Calculated properties

1. Ga in Cmce, (010) surface, 3.9 Å film: DFT (LDA) calculated E_gap 0.00 eV; vs observed: bulk Ga (Cmce): band gap 0 eV (a metal, no gap)
2. ordered PbS0.5Se0.5(11-20) slab in R-3m, d_slab = 4.2 Å: DFT-PBEsol calculated E_gap 1.64 eV; vs observed: bulk PbS0.5Se0.5 (alloy, Fm-3m): band gap 0.33 eV (300 K)
3. ordered Ga0.6Al0.4As(100) slab in Imm2, d_slab = 8.1 Å: DFT (LDA) calculated E_gap 1.13 eV; vs observed: Ga0.6Al0.4As (alloy, F-43m): band gap 1.92 eV (film, 296 K, band-edge photoluminescence peak energy, composition by AES)
4. w-aluminium nitride: DFT-PBE calculated E_gap 4.06 eV; vs observed: band gap 6.2 eV (adamantine, 300 K)
5. YScN2 in Pmmn: DFT-PBE (remark: doubtful: so small a gap may close between the k-points) calculated E_gap 0.10 eV
6. Ga2SeS in C2/m, sheet, 1 layer: HSE06@PBE calculated E_gap 3.07 eV
7. LaSiGeNbO8 in I-4m2: HSE03 calculated E_gap 3.51 eV
8. carborundum(11-20) slab in P-6m2, d_slab = 6.2 Å: HSE03 calculated E_gap 1.23 eV; vs observed: bulk SiC (hexagonal, P63mc): band gap 3.26 eV
9. gold(100) slab in I4/mmm, d_slab = 11.9 Å: DFT-PBE calculated E_gap 0.00 eV; vs observed: bulk Au (Fm-3m): band gap 0 eV (a metal, no gap)
10. SnGeSeTe(11-20) slab in R3m, d_slab = 4.2 Å: DFT (LDA) calculated E_gap 0.83 eV
11. cubic rubidium calcium trichloride: HSE06@PBE calculated E_gap 6.53 eV
12. PbF2 in Fm-3m, (111) surface, 10.4 Å film: PW91 calculated E_gap 4.27 eV; vs observed: bulk PbF2 (cubic, Fm-3m): band gap 5.0 eV
13. HfTiGeSi3 in C2: optB88-vdW calculated E_gap 0.00 eV
14. boron nitride in P-6m2, ultrathin sheet, 2L: HSE06@PBE calculated E_gap 5.72 eV; vs observed: BN (P-6m2): optical gap 6.15 eV (nanostructure, 1 layer, 4 K, deep-UV reflectance contrast)
15. beta-gallia(100) slab in C2/m, d_slab = 18.2 Å: PBE0@PBE calculated E_gap 4.41 eV; vs observed: bulk Ga2O3 (β, C2/m): optical gap 4.7 eV (single crystal, (100) face, UV transmission)
16. BeZn3S3Te in R3m: DFT-HSE06 calculated E_gap 1.43 eV
17. cadmium(II) sulfide(11-20) slab in P63/mmc, d_slab = 15.3 Å: DFT-PBE calculated E_gap 1.04 eV; vs observed: bulk CdS (wurtzite, P63mc): band gap 2.42 eV (at Γ)
18. ordered W0.5Mo0.5Se2 in Cm: rev-vdW-DF2 calculated E_gap 0.89 eV; vs observed: W0.5Mo0.5Se2 (monolayer, P63/mmc): optical gap 1.63 eV (monolayer, 12 K, photoluminescence)
19. ordered Ge0.25Si0.75(100) slab in Pmn21, 3.9 Å thick hydrogen-passivated film: HSE06@PBE calculated E_gap 3.67 eV
20. In2NP in R3m: DFT-HSE06 calculated E_gap 0.00 eV
21. D019 trititanium aluminide(0001) slab, d_slab = 9.2 Å: DFT-HSE06 calculated E_gap 0.00 eV; vs observed: bulk Ti3Al (P63/mmc): band gap 0 eV (metallic, no gap)
22. SnGeSe2 in Pmc21, sheet, 2 layers: DFT-PBE calculated E_gap 0.77 eV
23. W2CoB2(100) slab in Immm, d_slab = 7.9 Å: DFT (LDA) calculated E_gap 0.00 eV
24. spinel CdCr2Se4 in Fd-3m: DFT-PBEsol calculated E_gap 0.16 eV; vs observed: optical gap 1.35 eV (spinel, 190 K, optical absorption edge)